Calculated properties

InFe6Sb (P4/mmm) / r2SCAN meta-GGA / N(E) within ~0.2 eV of EF: 0.410 states/eV per atom / spin polarisation in the vicinity of the Fermi level: -18.57 % / maximum spin magnetic moment on a single atom: 2.827 Bohr magnetons
SmNaO2 (R-3m) / DFT (PBEsol) / calculated density: 4.792 g/cm³ / avg. NN distance rNN: 2.185 angstrom / lattice parameter a: 3.567 angstrom / lattice parameter c: 19.37 angstrom / mean distance d_avg of the 2 nearest atoms from the Na site: 2.137 angstrom
Fe3PtNi2 (P3m1) / HSE06 hybrid DFT (remark: doubtful: it includes the strain energy of another functional's geometry) / heat of formation: -0.03 eV per atom
HfZrS2Te2, sheet, +1.5% uniaxial strain in its plane, at right angles to a shortest lattice vector / DFT-LDA / E_vac − EF: 5.28 eV
Hg3MnSe4 (P-43m) / MACE-MPA-0 (machine-learned potential) / heat of formation: -0.28 eV per atom
Hf2SnS4Se2 (P3m1) / HSE06+D3 / lattice parameter a: 3.674 angstrom / lattice parameter c: 18.48 angstrom / calculated density: 5.856 g/cm³ / avg. NN distance rNN: 2.572 angstrom / shortest S–X distance (X in the first shell): 2.532 angstrom / distance from sulfur to the furthest atom in its first coordination sphere: 2.568 angstrom
Al2La4O (I4/mmm), with the lattice vectors of La4In2O / MACE-MPA-0 (machine-learned potential) / elastic stiffness constant C44: 16.96 GPa / ν_VRH: 0.276 / polycrystalline longitudinal sound velocity: 3.793 km/s / polycrystalline shear wave velocity: 2.111 km/s / Debye temperature from elastic wave velocities: 226.5 K
BiZr2As (R-3m) / SCAN+rVV10 / N(E) within ~0.2 eV of EF: 0.425 states/eV per atom / mean Fermi velocity ⟨vF⟩: 3.987 10⁵ m/s
Ta2IrAl3 (P63/mmc) / DFT (PBEsol) / computed energy gap: 0.00 eV
L12 Cu3Pd, uniaxial ε_[111] = -3%, ε⊥ = 0 / LDA (VWN) / N(E) within ~0.2 eV of EF: 0.354 states/eV per atom / mean Fermi velocity ⟨vF⟩: 7.064 10⁵ m/s
NiAs-type AlAs, uniaxial [0001] strain of -1% / HSE06 hybrid DFT / computed energy gap: 0.00 eV [observed: unstrained AlAs (phase not stated): band gap = 2.24 eV (4 K)]
HgNi6Mn (P-6m2) / r2SCAN meta-GGA / N(E) within ~0.2 eV of EF: 0.745 states/eV per atom / spin polarisation in the vicinity of the Fermi level: -56.50 % / maximum spin magnetic moment on a single atom: 3.808 Bohr magnetons
Pd5Pt2Fe2Mn (P4/mmm) / r2SCAN meta-GGA / calculated density: 12.45 g/cm³ / avg. NN distance rNN: 2.683 angstrom / lattice parameter a: 2.749 angstrom / lattice parameter c: 19.22 angstrom / mean distance d_avg of the 12 nearest atoms from the Pd site: 2.740 angstrom
C10H2Cl2O2S2 (C2/c) / rVV10 / heat of formation: -0.17 eV per atom
hexagonal HgO, uniaxial [11-20] strain of +1% / HSE06+D3 / volume: 17.3 Å³/atom [observed: unstrained HgO (Imm2): volume = 16.13 Å³/atom (diffraction)]
BiBaSbO6 (P312) / DFT (PBEsol) / elastic stiffness constant C33: 90.17 GPa / elastic stiffness constant C44: 31.59 GPa / ν_VRH: 0.315 / polycrystalline longitudinal sound velocity: 4.556 km/s / polycrystalline shear wave velocity: 2.366 km/s / Debye temperature from elastic wave velocities: 309.5 K